{"formula": "wolframite-type NbScO₄", "xc": "r²SCANh", "remark": "without LO-TO splitting", "highest Γ-point phonon frequency [1/cm]": 835}
{"formula": "Cr₄SmLa₃O₁₂", "sg": "Pm", "xc": "r²SCAN+U", "remark": "without LO-TO splitting", "highest Γ-point phonon frequency [1/cm]": 726}
{"formula": "double perovskite CaSr₂TeO₆", "xc": "r²SCANh", "remark": "without LO-TO splitting", "highest Γ-point phonon frequency [1/cm]": 751}
{"formula": "beta-TaON", "sg": "P21/c", "xc": "r²SCAN", "remark": "without LO-TO splitting", "highest Γ-point phonon frequency [1/cm]": 845, "experimental value": "highest zone-centre phonon 835 cm⁻¹ (powder, Raman at ambient conditions)"}
{"formula": "SnHfSi₄O₁₂", "sg": "C2/c", "xc": "r²SCAN", "remark": "without LO-TO splitting", "highest Γ-point phonon frequency [1/cm]": 1153}
{"formula": "ordered Ba₀.₅Ca₀.₅F₂", "sg": "Cmc2₁", "xc": "r²SCAN+rVV10", "remark": "without LO-TO splitting", "highest Γ-point phonon frequency [1/cm]": 446}
{"formula": "orthorhombic YLaO₃", "xc": "r²SCANh", "remark": "without LO-TO splitting", "highest Γ-point phonon frequency [1/cm]": 616}
{"formula": "KAsO₃", "sg": "P1̄", "xc": "r²SCAN", "remark": "without LO-TO splitting", "highest Γ-point phonon frequency [1/cm]": 961}
{"formula": "CoLi₈O₆", "sg": "P6₃cm", "xc": "r²SCAN+U", "remark": "without LO-TO splitting", "highest Γ-point phonon frequency [1/cm]": 729}
{"formula": "Zn3BeS4", "sg": "R3m", "xc": "B3LYP", "remark": "without LO-TO splitting", "highest Γ-point phonon frequency [1/cm]": 588}
{"formula": "TaSr₂Na₃O₆", "sg": "Fddd", "xc": "PBE0", "remark": "without LO-TO splitting", "highest Γ-point phonon frequency [1/cm]": 679}
{"formula": "ordered In₀.₂₅Al₀.₇₅N", "sg": "Cm", "xc": "r²SCANh", "remark": "without LO-TO splitting", "highest Γ-point phonon frequency [1/cm]": 752}
{"formula": "MgSr₂P₂", "sg": "Cmc2₁", "xc": "HSEsol", "remark": "without LO-TO splitting", "highest Γ-point phonon frequency [1/cm]": 334}
{"formula": "V₃Sc₂O₈", "sg": "C2/m", "xc": "r²SCAN", "remark": "without LO-TO splitting", "highest Γ-point phonon frequency [1/cm]": 708}
{"formula": "GaInAg₂S₄", "sg": "I4̄", "xc": "r²SCANh", "remark": "without LO-TO splitting", "highest Γ-point phonon frequency [1/cm]": 351}
{"formula": "Li4V7O12", "sg": "P21", "xc": "r²SCAN+U", "remark": "without LO-TO splitting", "highest Γ-point phonon frequency [1/cm]": 680}
{"formula": "Mo₂Ba₅N₇", "sg": "P1̄", "xc": "r²SCAN", "remark": "without LO-TO splitting", "highest Γ-point phonon frequency [1/cm]": 842}
{"formula": "Li2VSiO5", "sg": "P4/nmm", "xc": "r²SCAN+U", "remark": "without LO-TO splitting", "highest Γ-point phonon frequency [1/cm]": 1004}
{"formula": "Zr₃GeO₈", "sg": "I4̄2m", "xc": "r²SCAN", "remark": "without LO-TO splitting", "highest Γ-point phonon frequency [1/cm]": 756}
{"formula": "Zn2HfO4", "sg": "P4122", "xc": "HSE06", "remark": "without LO-TO splitting", "highest Γ-point phonon frequency [1/cm]": 692}
{"formula": "geikielite (TiMgO₃)", "sg": "R3̄", "xc": "PBE0", "remark": "without LO-TO splitting", "highest Γ-point phonon frequency [1/cm]": 728, "experimental value": "highest zone-centre phonon 714 cm⁻¹ (powder, 293 K, Raman spectroscopy)"}
{"formula": "ZnSrB₂O₅", "sg": "C2", "xc": "r²SCANh", "remark": "without LO-TO splitting", "highest Γ-point phonon frequency [1/cm]": 1382}
{"formula": "chalcopyrite InLiTe₂", "sg": "I4̄2d", "xc": "r²SCAN+rVV10", "remark": "without LO-TO splitting", "highest Γ-point phonon frequency [1/cm]": 331}
{"formula": "Al₂Cu₂SeS₃", "sg": "C2", "xc": "r²SCANh", "remark": "without LO-TO splitting", "highest Γ-point phonon frequency [1/cm]": 442}
{"formula": "Mo₃K₂O₁₀", "sg": "C2/c", "xc": "r²SCANh", "remark": "without LO-TO splitting", "highest Γ-point phonon frequency [1/cm]": 1012}
{"formula": "Y6WO12", "sg": "R-3", "xc": "r²SCAN", "remark": "without LO-TO splitting", "highest Γ-point phonon frequency [1/cm]": 796}
{"formula": "NbMnLaSrO₆", "sg": "Pc", "xc": "r²SCAN", "remark": "without LO-TO splitting", "highest Γ-point phonon frequency [1/cm]": 718}
{"formula": "Ruddlesden–Popper Ti₃Sr₄O₁₀", "xc": "r²SCAN+rVV10", "remark": "without LO-TO splitting", "highest Γ-point phonon frequency [1/cm]": 748}
{"formula": "InScSe₂", "sg": "R3̄m", "xc": "r²SCAN+rVV10", "remark": "without LO-TO splitting", "highest Γ-point phonon frequency [1/cm]": 275}
{"formula": "KZrSnF7", "sg": "Pmna", "xc": "PBE0", "remark": "without LO-TO splitting", "highest Γ-point phonon frequency [1/cm]": 557}
{"formula": "Ba8Mn8O21", "sg": "Pm", "xc": "r²SCAN+U", "remark": "without LO-TO splitting", "highest Γ-point phonon frequency [1/cm]": 714}
{"formula": "CuMg2V2O8", "sg": "P21/c", "xc": "r²SCAN+U", "remark": "without LO-TO splitting", "highest Γ-point phonon frequency [1/cm]": 931}